Relaxed structures from a DFT study of Sc on W's site in WS2 (P63/mmc)

They can include metastable forms and reference structures, such as a clean host or a free molecule. Learned potentials proposed many of the starting structures, and made any amorphous part.

A periodic cell (S36ScW17, net moment 1 μB), relaxed in HSE06:
54
Lattice="9.5115 0 0 4.7557 8.2372 0 0 0 12.4942" pbc="T T T"
S 1.665 0.864 1.56
S 4.749 0.912 1.568
S 7.846 0.868 1.562
S 3.178 3.668 1.579
S 6.357 3.658 1.587
S 9.506 3.758 1.561
S 4.758 6.43 1.59
S 7.948 6.419 1.562
S 11.084 6.406 1.562
W 3.188 1.824 3.119
W 6.291 1.806 3.12
Sc 9.505 1.823 3.119
W 4.762 4.58 3.119
W 7.944 4.625 3.119
W 11.094 4.597 3.119
W 6.397 7.308 3.118
W 9.512 7.322 3.119
W 12.625 7.291 3.117
S 4.758 6.43 4.647
S 1.666 0.863 4.677
S 4.749 0.911 4.67
S 7.846 0.867 4.676
S 3.178 3.669 4.658
S 6.357 3.658 4.651
S 9.507 3.758 4.677
S 7.947 6.419 4.676
S 11.085 6.405 4.675
S 3.171 1.829 7.821
S 6.341 1.829 7.821
S 9.512 1.83 7.82
S 4.756 4.576 7.821
S 7.927 4.576 7.82
S 11.097 4.575 7.82
S 6.342 7.322 7.821
S 9.512 7.323 7.821
S 12.682 7.322 7.82
W 1.59 0.92 9.369
W 4.761 0.92 9.37
W 7.931 0.92 9.368
W 3.175 3.665 9.369
W 6.346 3.665 9.369
W 9.516 3.665 9.368
W 4.761 6.412 9.368
W 7.931 6.411 9.368
W 11.102 6.411 9.368
S 3.17 1.831 10.918
S 6.342 1.831 10.917
S 9.511 1.831 10.917
S 4.755 4.577 10.916
S 7.927 4.577 10.916
S 11.096 4.578 10.916
S 6.341 7.323 10.916
S 9.512 7.322 10.916
S 12.681 7.323 10.916

A periodic cell (S36ScW17, charge -1), relaxed in HSE06:
54
Lattice="9.5115 0 0 4.7557 8.2372 0 0 0 12.4942" pbc="T T T"
S 1.669 0.866 1.564
S 4.757 0.912 1.567
S 7.846 0.871 1.559
S 3.167 3.663 1.579
S 6.353 3.664 1.582
S 9.51 3.761 1.565
S 4.76 6.422 1.583
S 7.943 6.416 1.561
S 11.09 6.414 1.565
W 3.192 1.812 3.117
W 6.307 1.814 3.117
Sc 9.5 1.821 3.118
W 4.753 4.576 3.117
W 7.929 4.62 3.117
W 11.089 4.607 3.118
W 6.381 7.301 3.116
W 9.508 7.319 3.118
W 12.647 7.301 3.117
S 4.762 6.421 4.649
S 1.669 0.865 4.67
S 4.757 0.911 4.668
S 7.848 0.87 4.675
S 3.169 3.663 4.655
S 6.352 3.664 4.652
S 9.51 3.759 4.669
S 7.941 6.416 4.672
S 11.091 6.413 4.67
S 3.171 1.829 7.82
S 6.342 1.829 7.82
S 9.512 1.831 7.82
S 4.756 4.576 7.822
S 7.927 4.575 7.82
S 11.096 4.576 7.819
S 6.342 7.322 7.821
S 9.513 7.323 7.821
S 12.682 7.323 7.82
W 1.59 0.92 9.371
W 4.76 0.921 9.37
W 7.931 0.92 9.37
W 3.174 3.665 9.37
W 6.346 3.665 9.371
W 9.516 3.665 9.37
W 4.76 6.412 9.37
W 7.931 6.411 9.37
W 11.102 6.411 9.37
S 3.17 1.831 10.921
S 6.341 1.83 10.921
S 9.512 1.831 10.92
S 4.755 4.577 10.919
S 7.927 4.577 10.919
S 11.096 4.577 10.92
S 6.341 7.323 10.92
S 9.513 7.323 10.919
S 12.681 7.324 10.92

A periodic cell (S36ScW17, charge -2, net moment 1 μB), relaxed in HSE06:
54
Lattice="9.5115 0 0 4.7557 8.2372 0 0 0 12.4942" pbc="T T T"
S 1.661 0.874 1.553
S 4.758 0.912 1.559
S 7.853 0.875 1.55
S 3.167 3.662 1.582
S 6.352 3.664 1.583
S 9.512 3.751 1.555
S 4.761 6.418 1.584
S 7.94 6.416 1.567
S 11.091 6.415 1.56
W 3.197 1.811 3.119
W 6.305 1.816 3.119
Sc 9.501 1.821 3.119
W 4.754 4.576 3.119
W 7.929 4.613 3.119
W 11.09 4.61 3.119
W 6.374 7.304 3.119
W 9.511 7.322 3.119
W 12.649 7.298 3.119
S 1.662 0.872 4.684
S 4.758 0.911 4.679
S 7.853 0.874 4.688
S 3.167 3.662 4.656
S 6.351 3.664 4.654
S 9.512 3.75 4.684
S 4.761 6.418 4.654
S 7.939 6.416 4.671
S 11.092 6.414 4.677
S 3.171 1.83 7.817
S 6.342 1.83 7.816
S 9.512 1.831 7.816
S 4.756 4.577 7.817
S 7.927 4.576 7.817
S 11.096 4.576 7.816
S 6.341 7.323 7.818
S 9.512 7.323 7.818
S 12.682 7.324 7.816
W 1.59 0.92 9.368
W 4.76 0.921 9.369
W 7.931 0.92 9.368
W 3.175 3.665 9.368
W 6.345 3.665 9.369
W 9.516 3.665 9.369
W 4.76 6.411 9.368
W 7.93 6.411 9.368
W 11.102 6.41 9.368
S 3.17 1.83 10.921
S 6.342 1.83 10.921
S 9.512 1.831 10.921
S 4.756 4.576 10.92
S 7.927 4.576 10.919
S 11.097 4.577 10.92
S 6.341 7.323 10.92
S 9.513 7.322 10.919
S 12.682 7.323 10.92

A periodic cell (S36ScW17, charge -3), relaxed in HSE06 with forces of up to 0.16 eV/Å left:
54
Lattice="9.5115 0 0 4.7557 8.2372 0 0 0 12.4942" pbc="T T T"
S 1.654 0.882 1.542
S 4.761 0.911 1.548
S 7.861 0.881 1.539
S 9.515 3.74 1.542
S 3.166 3.661 1.584
S 6.348 3.664 1.583
S 4.761 6.415 1.586
S 7.936 6.415 1.573
S 11.093 6.418 1.554
W 3.204 1.807 3.12
W 6.3 1.816 3.119
Sc 9.501 1.822 3.12
W 4.753 4.576 3.119
W 7.93 4.604 3.118
W 11.091 4.615 3.119
W 6.367 7.31 3.121
W 9.515 7.326 3.12
W 12.649 7.296 3.121
S 1.655 0.881 4.699
S 4.761 0.91 4.69
S 7.861 0.879 4.701
S 3.166 3.661 4.654
S 6.349 3.665 4.653
S 9.515 3.739 4.697
S 4.76 6.415 4.655
S 7.937 6.414 4.666
S 11.093 6.417 4.685
S 3.171 1.83 7.814
S 6.342 1.83 7.813
S 9.512 1.832 7.813
S 4.756 4.578 7.812
S 7.926 4.576 7.816
S 11.096 4.577 7.814
S 6.339 7.323 7.815
S 9.511 7.323 7.815
S 12.682 7.326 7.813
W 1.59 0.92 9.367
W 4.761 0.92 9.368
W 7.931 0.92 9.368
W 3.176 3.665 9.368
W 6.344 3.663 9.367
W 9.516 3.666 9.369
W 4.758 6.41 9.368
W 7.929 6.411 9.368
W 11.102 6.411 9.367
S 3.171 1.83 10.922
S 6.344 1.829 10.924
S 9.513 1.831 10.922
S 4.758 4.576 10.923
S 7.925 4.575 10.92
S 11.098 4.577 10.921
S 6.34 7.323 10.92
S 9.513 7.322 10.921
S 12.683 7.323 10.922

A periodic cell (S36ScW17, charge -1, net moment 2 μB), relaxed in HSE06:
54
Lattice="9.5115 0 0 4.7557 8.2372 0 0 0 12.4942" pbc="T T T"
S 1.657 0.868 1.551
S 4.746 0.912 1.561
S 7.851 0.872 1.554
S 3.182 3.671 1.575
S 6.355 3.661 1.586
S 9.507 3.748 1.551
S 4.759 6.43 1.591
S 7.947 6.417 1.566
S 11.083 6.403 1.557
W 3.19 1.838 3.119
W 6.286 1.808 3.119
Sc 9.51 1.828 3.12
W 4.763 4.583 3.119
W 7.944 4.616 3.119
W 11.105 4.59 3.119
W 6.395 7.312 3.119
W 9.515 7.322 3.119
W 12.62 7.289 3.119
S 4.76 6.429 4.647
S 1.658 0.867 4.688
S 4.747 0.911 4.677
S 7.851 0.871 4.684
S 3.183 3.671 4.663
S 6.355 3.66 4.652
S 9.508 3.747 4.688
S 7.947 6.416 4.672
S 11.084 6.402 4.681
S 3.171 1.831 7.82
S 6.341 1.83 7.819
S 9.511 1.831 7.818
S 4.756 4.577 7.819
S 7.927 4.576 7.819
S 11.097 4.576 7.819
S 6.341 7.322 7.82
S 9.511 7.322 7.82
S 12.682 7.323 7.819
W 1.589 0.92 9.368
W 4.76 0.92 9.369
W 7.931 0.92 9.368
W 3.175 3.665 9.368
W 6.346 3.665 9.368
W 9.516 3.665 9.368
W 4.76 6.411 9.368
W 7.93 6.411 9.368
W 11.102 6.411 9.368
S 3.17 1.831 10.917
S 6.342 1.831 10.917
S 9.511 1.831 10.918
S 4.756 4.577 10.917
S 7.926 4.576 10.916
S 11.097 4.576 10.916
S 6.341 7.322 10.917
S 9.512 7.322 10.916
S 12.682 7.322 10.917

A periodic cell (S36ScW17, net moment 3 μB), relaxed in HSE06:
54
Lattice="9.5115 0 0 4.7557 8.2372 0 0 0 12.4942" pbc="T T T"
S 1.669 0.869 1.549
S 4.762 0.901 1.546
S 9.512 3.763 1.548
S 11.084 6.423 1.546
S 7.857 0.876 1.553
S 3.156 3.654 1.591
S 6.353 3.659 1.589
S 4.758 6.419 1.588
S 7.944 6.42 1.55
W 3.221 1.79 3.12
W 6.287 1.798 3.121
Sc 9.511 1.831 3.12
W 4.751 4.573 3.119
W 7.926 4.637 3.12
W 11.087 4.641 3.119
W 6.392 7.291 3.119
W 9.514 7.325 3.12
W 12.628 7.292 3.118
S 3.156 3.655 4.648
S 1.669 0.868 4.691
S 4.762 0.899 4.694
S 7.856 0.876 4.686
S 6.353 3.659 4.651
S 9.512 3.763 4.691
S 4.758 6.419 4.65
S 7.944 6.42 4.689
S 11.086 6.423 4.692
S 3.171 1.83 7.82
S 6.341 1.83 7.82
S 9.512 1.83 7.819
S 4.756 4.576 7.819
S 7.926 4.576 7.82
S 11.097 4.575 7.819
S 6.341 7.322 7.82
S 9.511 7.323 7.821
S 12.683 7.323 7.82
W 1.589 0.92 9.368
W 4.76 0.92 9.369
W 7.932 0.92 9.368
W 3.175 3.665 9.368
W 6.345 3.665 9.368
W 9.516 3.665 9.367
W 4.76 6.411 9.368
W 7.93 6.411 9.368
W 11.102 6.411 9.367
S 3.17 1.831 10.916
S 6.342 1.831 10.916
S 9.511 1.831 10.917
S 4.755 4.577 10.916
S 7.926 4.576 10.915
S 11.097 4.577 10.915
S 6.341 7.322 10.915
S 9.512 7.321 10.914
S 12.682 7.322 10.915

A periodic cell (S36ScW17, charge +1, net moment 2 μB), relaxed in DD-RSH-CAM:
54
Lattice="9.5115 0 0 4.7557 8.2372 0 0 0 12.4942" pbc="T T T"
S 7.947 6.419 1.543
S 11.087 6.424 1.548
S 1.678 0.86 1.555
S 4.765 0.904 1.551
S 7.852 0.872 1.555
S 3.154 3.652 1.589
S 6.354 3.658 1.586
S 9.511 3.774 1.556
S 4.76 6.419 1.582
W 3.215 1.785 3.119
W 6.296 1.801 3.124
Sc 9.506 1.826 3.12
W 4.751 4.572 3.119
W 7.92 4.643 3.121
W 11.08 4.64 3.119
W 6.392 7.282 3.117
W 9.512 7.325 3.119
W 12.635 7.296 3.114
S 3.152 3.656 4.649
S 1.678 0.862 4.683
S 4.763 0.903 4.689
S 7.851 0.874 4.684
S 6.355 3.661 4.655
S 9.509 3.775 4.683
S 4.758 6.42 4.653
S 7.944 6.423 4.694
S 11.089 6.425 4.687
S 3.171 1.828 7.821
S 6.34 1.828 7.821
S 9.512 1.829 7.819
S 4.756 4.574 7.821
S 7.927 4.574 7.82
S 11.095 4.573 7.819
S 6.341 7.321 7.821
S 9.511 7.322 7.821
S 12.683 7.322 7.819
W 1.59 0.92 9.369
W 4.761 0.921 9.37
W 7.932 0.921 9.368
W 3.175 3.665 9.368
W 6.347 3.665 9.368
W 9.517 3.666 9.367
W 4.761 6.413 9.368
W 7.931 6.411 9.368
W 11.102 6.411 9.366
S 3.168 1.831 10.918
S 6.342 1.831 10.917
S 9.51 1.831 10.917
S 4.754 4.577 10.916
S 7.926 4.577 10.915
S 11.095 4.578 10.915
S 6.34 7.323 10.917
S 9.511 7.322 10.915
S 12.679 7.323 10.916

A periodic cell (S36ScW17, net moment 1 μB), relaxed in DD-RSH-CAM:
54
Lattice="9.5115 0 0 4.7557 8.2372 0 0 0 12.4942" pbc="T T T"
S 1.665 0.863 1.556
S 4.75 0.914 1.568
S 7.846 0.868 1.557
S 3.18 3.669 1.576
S 6.356 3.659 1.583
S 9.506 3.758 1.558
S 4.759 6.43 1.586
S 7.948 6.418 1.56
S 11.085 6.406 1.561
W 3.186 1.826 3.119
W 6.295 1.809 3.12
Sc 9.504 1.822 3.119
W 4.762 4.581 3.119
W 7.943 4.623 3.119
W 11.093 4.595 3.119
W 6.396 7.308 3.118
W 9.512 7.321 3.119
W 12.628 7.292 3.117
S 1.665 0.862 4.681
S 4.75 0.913 4.67
S 7.846 0.868 4.68
S 3.179 3.67 4.661
S 6.357 3.659 4.655
S 9.507 3.758 4.68
S 4.759 6.43 4.651
S 7.948 6.419 4.677
S 11.086 6.405 4.675
S 3.171 1.829 7.818
S 6.341 1.829 7.818
S 9.511 1.829 7.817
S 4.756 4.575 7.819
S 7.927 4.575 7.818
S 11.096 4.575 7.817
S 6.341 7.322 7.819
S 9.511 7.322 7.819
S 12.682 7.322 7.818
W 1.59 0.92 9.369
W 4.76 0.92 9.37
W 7.931 0.92 9.369
W 3.175 3.665 9.369
W 6.346 3.665 9.369
W 9.516 3.665 9.368
W 4.76 6.412 9.368
W 7.931 6.411 9.368
W 11.102 6.411 9.368
S 3.169 1.831 10.92
S 6.341 1.831 10.92
S 9.511 1.831 10.92
S 4.755 4.577 10.919
S 7.926 4.577 10.918
S 11.095 4.577 10.918
S 6.34 7.323 10.919
S 9.511 7.322 10.919
S 12.68 7.323 10.919

A periodic cell (S36ScW17, charge -1), relaxed in DD-RSH-CAM:
54
Lattice="9.5115 0 0 4.7557 8.2372 0 0 0 12.4942" pbc="T T T"
S 1.672 0.864 1.562
S 4.756 0.914 1.567
S 7.844 0.87 1.558
S 3.168 3.663 1.576
S 6.354 3.664 1.581
S 9.509 3.766 1.565
S 4.761 6.421 1.582
S 7.944 6.418 1.559
S 11.09 6.413 1.565
W 3.192 1.814 3.118
W 6.306 1.814 3.118
Sc 9.501 1.821 3.118
W 4.753 4.575 3.118
W 7.927 4.625 3.118
W 11.092 4.607 3.118
W 6.383 7.296 3.117
W 9.509 7.321 3.118
W 12.646 7.298 3.118
S 1.672 0.862 4.673
S 4.757 0.913 4.67
S 7.845 0.868 4.678
S 3.169 3.663 4.66
S 6.354 3.663 4.655
S 9.51 3.764 4.672
S 4.762 6.421 4.654
S 7.943 6.418 4.677
S 11.092 6.412 4.672
S 3.17 1.83 7.817
S 6.341 1.83 7.817
S 9.511 1.83 7.817
S 4.755 4.576 7.818
S 7.926 4.576 7.818
S 11.096 4.575 7.817
S 6.341 7.322 7.818
S 9.512 7.323 7.818
S 12.681 7.322 7.817
W 1.59 0.92 9.37
W 4.76 0.921 9.369
W 7.931 0.92 9.369
W 3.174 3.665 9.369
W 6.346 3.665 9.37
W 9.516 3.665 9.369
W 4.76 6.412 9.369
W 7.931 6.411 9.369
W 11.102 6.411 9.369
S 3.17 1.83 10.922
S 6.341 1.83 10.922
S 9.511 1.831 10.921
S 4.755 4.576 10.921
S 7.926 4.576 10.92
S 11.096 4.577 10.921
S 6.34 7.322 10.921
S 9.512 7.323 10.921
S 12.681 7.323 10.921

A periodic cell (S36ScW17, charge -2, net moment 1 μB), relaxed in DD-RSH-CAM:
54
Lattice="9.5115 0 0 4.7557 8.2372 0 0 0 12.4942" pbc="T T T"
S 7.852 0.875 1.548
S 1.663 0.873 1.551
S 4.759 0.913 1.559
S 3.168 3.663 1.579
S 6.351 3.665 1.581
S 9.512 3.754 1.553
S 4.761 6.417 1.582
S 7.939 6.417 1.566
S 11.092 6.415 1.56
W 3.199 1.815 3.119
W 6.303 1.818 3.119
Sc 9.502 1.822 3.119
W 4.754 4.576 3.119
W 7.925 4.613 3.119
W 11.095 4.61 3.119
W 6.372 7.301 3.119
W 9.511 7.323 3.119
W 12.651 7.296 3.119
S 1.664 0.871 4.687
S 4.759 0.912 4.68
S 7.853 0.874 4.691
S 3.169 3.663 4.66
S 6.351 3.664 4.657
S 9.512 3.753 4.686
S 4.761 6.417 4.657
S 7.939 6.416 4.673
S 11.093 6.414 4.678
S 3.17 1.83 7.815
S 6.341 1.83 7.815
S 9.511 1.831 7.814
S 4.755 4.576 7.815
S 7.926 4.576 7.815
S 11.096 4.576 7.815
S 6.34 7.322 7.816
S 9.512 7.323 7.816
S 12.682 7.323 7.815
W 1.589 0.92 9.368
W 4.76 0.921 9.368
W 7.931 0.92 9.368
W 3.174 3.665 9.368
W 6.345 3.665 9.368
W 9.516 3.665 9.368
W 4.76 6.411 9.368
W 7.93 6.411 9.368
W 11.102 6.41 9.368
S 3.17 1.83 10.921
S 6.342 1.83 10.922
S 9.512 1.83 10.922
S 4.756 4.576 10.921
S 7.926 4.576 10.92
S 11.097 4.576 10.921
S 6.34 7.322 10.921
S 9.512 7.322 10.92
S 12.682 7.322 10.921

A periodic cell (S36ScW17, charge -3), relaxed in DD-RSH-CAM:
54
Lattice="9.5115 0 0 4.7557 8.2372 0 0 0 12.4942" pbc="T T T"
S 1.654 0.882 1.539
S 4.762 0.912 1.549
S 7.863 0.882 1.536
S 9.515 3.741 1.539
S 3.167 3.662 1.581
S 6.347 3.666 1.58
S 4.761 6.413 1.582
S 7.935 6.415 1.574
S 11.095 6.418 1.555
W 3.205 1.812 3.12
W 6.301 1.82 3.119
Sc 9.503 1.823 3.12
W 4.754 4.576 3.12
W 7.924 4.6 3.119
W 11.096 4.613 3.119
W 6.36 7.308 3.121
W 9.514 7.326 3.12
W 12.654 7.295 3.12
S 1.656 0.881 4.702
S 4.763 0.912 4.69
S 7.863 0.88 4.704
S 3.167 3.662 4.658
S 6.348 3.666 4.658
S 9.515 3.74 4.7
S 4.76 6.412 4.66
S 7.935 6.414 4.665
S 11.095 6.417 4.685
S 3.171 1.83 7.813
S 6.341 1.83 7.813
S 9.511 1.832 7.811
S 4.755 4.577 7.812
S 7.926 4.576 7.814
S 11.096 4.577 7.813
S 6.339 7.322 7.814
S 9.511 7.323 7.814
S 12.682 7.324 7.812
W 1.589 0.92 9.367
W 4.761 0.92 9.368
W 7.931 0.92 9.367
W 3.175 3.665 9.367
W 6.344 3.664 9.367
W 9.516 3.665 9.368
W 4.759 6.41 9.368
W 7.929 6.41 9.367
W 11.102 6.411 9.367
S 3.17 1.83 10.922
S 6.343 1.829 10.923
S 9.512 1.83 10.924
S 4.757 4.575 10.923
S 7.925 4.575 10.921
S 11.097 4.576 10.922
S 6.34 7.322 10.921
S 9.512 7.321 10.921
S 12.682 7.322 10.922

A periodic cell (S36ScW17, charge -1, net moment 2 μB), relaxed in DD-RSH-CAM:
54
Lattice="9.5115 0 0 4.7557 8.2372 0 0 0 12.4942" pbc="T T T"
S 1.657 0.869 1.547
S 7.852 0.872 1.55
S 9.508 3.747 1.547
S 4.748 0.913 1.56
S 3.182 3.671 1.573
S 6.354 3.662 1.583
S 4.76 6.43 1.588
S 7.947 6.416 1.565
S 11.085 6.404 1.556
W 3.189 1.837 3.119
W 6.289 1.81 3.119
Sc 9.508 1.827 3.12
W 4.763 4.584 3.119
W 7.943 4.613 3.119
W 11.102 4.591 3.119
W 6.394 7.313 3.119
W 9.515 7.322 3.119
W 12.623 7.291 3.119
S 1.658 0.868 4.691
S 4.748 0.912 4.678
S 7.852 0.872 4.689
S 3.182 3.671 4.665
S 6.354 3.661 4.655
S 9.508 3.747 4.692
S 4.76 6.43 4.65
S 7.947 6.416 4.673
S 11.085 6.403 4.682
S 3.17 1.83 7.817
S 6.341 1.83 7.817
S 9.511 1.83 7.815
S 4.756 4.576 7.816
S 7.926 4.576 7.817
S 11.096 4.575 7.816
S 6.34 7.322 7.817
S 9.511 7.322 7.817
S 12.682 7.322 7.816
W 1.589 0.92 9.368
W 4.76 0.92 9.369
W 7.931 0.92 9.368
W 3.175 3.665 9.368
W 6.345 3.665 9.368
W 9.516 3.665 9.368
W 4.76 6.411 9.368
W 7.93 6.41 9.368
W 11.102 6.411 9.368
S 3.169 1.831 10.92
S 6.342 1.83 10.92
S 9.511 1.83 10.921
S 4.756 4.576 10.92
S 7.926 4.576 10.919
S 11.096 4.576 10.919
S 6.34 7.322 10.919
S 9.511 7.322 10.919
S 12.681 7.322 10.919

A periodic cell (S36ScW17, net moment 3 μB), relaxed in DD-RSH-CAM:
54
Lattice="9.5115 0 0 4.7557 8.2372 0 0 0 12.4942" pbc="T T T"
S 1.669 0.869 1.545
S 4.763 0.902 1.545
S 7.858 0.877 1.549
S 9.512 3.763 1.544
S 7.944 6.42 1.549
S 11.085 6.424 1.545
S 3.157 3.655 1.587
S 6.353 3.659 1.586
S 4.759 6.419 1.584
W 3.219 1.792 3.12
W 6.29 1.8 3.121
Sc 9.511 1.831 3.12
W 4.751 4.573 3.119
W 7.926 4.635 3.12
W 11.087 4.639 3.119
W 6.39 7.292 3.119
W 9.514 7.326 3.12
W 12.631 7.293 3.118
S 1.669 0.869 4.695
S 4.762 0.9 4.696
S 7.857 0.877 4.691
S 3.156 3.656 4.652
S 6.353 3.66 4.654
S 9.512 3.763 4.696
S 4.758 6.418 4.654
S 7.944 6.42 4.69
S 11.087 6.424 4.694
S 3.171 1.83 7.818
S 6.34 1.83 7.818
S 9.511 1.83 7.816
S 4.755 4.575 7.817
S 7.926 4.575 7.817
S 11.096 4.575 7.817
S 6.34 7.321 7.818
S 9.511 7.322 7.819
S 12.683 7.322 7.817
W 1.589 0.92 9.368
W 4.76 0.92 9.369
W 7.932 0.92 9.368
W 3.175 3.665 9.368
W 6.345 3.665 9.368
W 9.516 3.665 9.367
W 4.76 6.411 9.368
W 7.93 6.411 9.368
W 11.102 6.411 9.367
S 3.169 1.831 10.919
S 6.342 1.831 10.918
S 9.511 1.831 10.919
S 4.755 4.576 10.918
S 7.925 4.576 10.917
S 11.096 4.577 10.917
S 6.34 7.322 10.918
S 9.511 7.321 10.917
S 12.681 7.322 10.917
